Calculated properties

Crystal & Symmetry & System & Theory & Calculated band gap [eV] & experiment \\
\hline
InNbO4 & P2/c & (001) surface, 10.4 Å film & PBE0@PBE & 5.06 & - \\
CdHgTe$_2$ & R3m, No. 160 & (11$\bar{2}$0) face, d$_{slab}$ = 4.7 Å & DFT (PBE) & 1.55 & - \\
Li$_4$CdP$_2$ & R$\bar{3}$m, No. 166 & (11$\bar{2}$0) face, d$_{slab}$ = 6.6 Å & DFT (PBE) & 0.93 & - \\
Ca$_3$GaAl$_2$Sb & Imm2, No. 44 & (100) face, d$_{slab}$ = 6.5 Å & DFT (LDA) & 0.00 & - \\
MnPd2Li & Fm-3m & - & DFT (r2SCAN) & 0.00 & - \\
WMo$_3$Se$_3$S$_3$Te$_2$ & Pm, No. 6 & - & GW (G0W0 from PBE) & 0.94 & - \\
rock-salt SrTe & Fm$\bar{3}$m, No. 225 & - & GW (G0W0 from PBE) & 2.66 & smallest direct gap 3.6 eV (optical spectroscopy) \\
NaAlAsI & Fmmm, No. 69 & (110) face, d$_{slab}$ = 5.9 Å & DFT (PBE) & 0.70 & - \\
CsCl-type RbBr & Pm$\bar{3}$m, No. 221 & (110) face, d$_{slab}$ = 11.5 Å & PBE+D4 & 3.66 & bulk RbBr (Fm-3m): band gap 7.7 eV (single crystal) \\
HfZrC2 & P4/mmm & (110) surface, 9.3 Å film & DFT (PBE) & 0.00 & - \\
PtPdCo$_2$ & Pmmm, No. 47 & (110) face, d$_{slab}$ = 4.4 Å & WC & 0.00 & - \\
La$_2$ScAlO$_6$ & R$\bar{3}$, No. 148 & - & HSEsol & 6.13 & - \\
CoNi & P-6m2 & (11-20) surface, 6.1 Å film & DFT (PBEsol) & 0.00 & - \\
Na$_2$Li$_2$Se$_3$S & P3m1, No. 156 & - & SCAN & 0.81 & - \\
ZrTiSi$_2$O$_8$ & Pm, No. 6 & - & hybrid DFT (HSE06) & 6.00 & - \\
TiMo2Si6 & C222 & (001) surface, 6.5 Å film & DFT (PBE) & 0.00 & - \\
Pb$_5$S$_2$Se$_2$Te & R$\bar{3}$m, No. 166 & (11$\bar{2}$0) face, d$_{slab}$ = 8.6 Å & HSE03 & 1.48 & - \\
NaHFCl & R3m, No. 160 & (11$\bar{2}$0) face, d$_{slab}$ = 4.1 Å & PW91 & 5.63 & - \\
InGaPAs & Pmn2$_1$, No. 31 & - & PBE0@PBE & 1.64 & - \\
half-Heusler LiGaSi & - & - & hybrid DFT (HSE06) & 0.60 & - \\
chalcopyrite CuBS$_2$ & - & (110) face, d$_{slab}$ = 7.0 Å & DFT (PBEsol) & 1.41 & bulk CuBS2 (I-42d): band gap 3.61 eV (powder, UV-Vis diffuse reflectance) \\
In$_9$Al$_2$GaAs$_{12}$ & Cm, No. 8 & - & DFT (LDA) & 0.00 & - \\
Mg$_2$STe & P3m1, No. 156 & (11$\bar{2}$0) face, d$_{slab}$ = 10.7 Å & hybrid DFT (HSE06) & 3.26 & - \\
Ge$_3$Si$_3$C$_2$ & P3m1, No. 156 & (11$\bar{2}$0) face, d$_{slab}$ = 5.0 Å & DFT (PBEsol) & 0.00 & - \\